Computed values

Calculations on monoclinic Pb3SSe2 (C2/m) with DFT (LDA) yield a formation energy from the elements of -0.55 eV atom⁻¹. Calculations on HfSiO4 (P-4m2) with DFT-PBEsol yield a formation energy from the elements of -2.77 eV atom⁻¹. Experiment gives HfSiO4 (I41/amd) a formation enthalpy of -2050 kJ/mol (powder, 298 K, drop solution calorimetry). Calculations on Ge4S5Se3 (Cm) with SevenNet-0 (machine-learned potential) yield a formation energy from the elements of -0.22 eV atom⁻¹. Calculations on hexagonal V2TaMoP4 (P-6m2) with MACE-MPA-0 (machine-learned potential) yield a formation energy from the elements of -0.78 eV atom⁻¹. Calculations on rock-salt sodium fluoride (Fm-3m) with DFT-PBEsol yield a formation energy from the elements of -2.70 eV atom⁻¹. Experimentally, it has a formation enthalpy of -573.6 kJ/mol, or -2.972 eV/atom (villiaumite, 298 K). With PET-OMAD-S (machine-learned potential), we obtain for tetragonal VNbC2 (P4/mmm) a formation energy from the elements of -0.50 eV atom⁻¹. With SevenNet-0 (machine-learned potential), we obtain for La2BiAl3O9 (Cmmm) a formation energy from the elements of -2.91 eV atom⁻¹. Calculations on LiMgF3 (Pm-3m) with DFT-PBEsol yield a formation energy from the elements of -3.09 eV atom⁻¹. With r²SCAN+rVV10, we obtain for geikielite (magnesium titanium trioxide) (R-3) a formation energy from the elements of -3.30 eV atom⁻¹. Experiment gives MgTiO3 (R-3) a formation enthalpy of -1573 kJ/mol (geikielite, rhombohedral, 298 K). With MACE-MPA-0 (machine-learned potential), we obtain for monoclinic Zr3W3C5 (Cm) a formation energy from the elements of -0.50 eV atom⁻¹. With SevenNet-l3i5 (machine-learned potential), we obtain for trigonal ordered Ge0.25Si0.75O2 (P312) a formation energy from the elements of -2.49 eV atom⁻¹. With SevenNet-0 (machine-learned potential), we obtain for Ta5C6 (P63/mcm) a formation energy from the elements of -0.28 eV atom⁻¹. With DFT-PBEsol, we obtain for hexagonal ordered Mg0.75Cd0.25S (P-6m2) a formation energy from the elements of -1.19 eV atom⁻¹. With DFT-PBE, we obtain for trigonal NbWAl2N4 (P3m1) (remark: doubtful: it includes the strain energy of another functional's geometry) a formation energy from the elements of -0.78 eV atom⁻¹. With PET-OMAD-S (machine-learned potential), we obtain for orthorhombic ZrWC (Ima2) a formation energy from the elements of 0.00 eV atom⁻¹. With PET-OMAD-S (machine-learned potential), we obtain for tetragonal Cu2GaBTe4 (I-4) a formation energy from the elements of -0.01 eV atom⁻¹. With DFT-PBEsol, we obtain for LiBiTi2O6 (R3) a formation energy from the elements of -2.54 eV atom⁻¹. Calculations on cubic LiAg2P (Fm-3m) with DFT (LDA) (remark: doubtful: it includes the strain energy of another functional's geometry) yield a formation energy from the elements of -0.18 eV atom⁻¹. Calculations on orthorhombic TiMo2CrB4 (Amm2) with DFT-PBEsol (remark: doubtful: it includes the strain energy of another functional's geometry) yield a formation energy from the elements of -0.68 eV atom⁻¹. Calculations on hexagonal ordered CaS0.5Se0.5 (P-6m2) with DFT (LDA) yield a formation energy from the elements of -2.15 eV atom⁻¹. With DFT-r2SCAN, we obtain for orthorhombic HfW2Si6 (C222) a formation energy from the elements of -0.30 eV atom⁻¹. With DFT-PBEsol, we obtain for a 2D slab of ordered AlSe0.5S0.5 a formation energy from the elements of -0.77 eV atom⁻¹. With SevenNet-0 (machine-learned potential), we obtain for Cd2BiBr (P3m1) a formation energy from the elements of -0.31 eV atom⁻¹. With PBEsol+D3(BJ), we obtain for Ge3Sn2SiN8 (Pm) (remark: doubtful: it includes the strain energy of another functional's geometry) a formation energy from the elements of -0.32 eV atom⁻¹.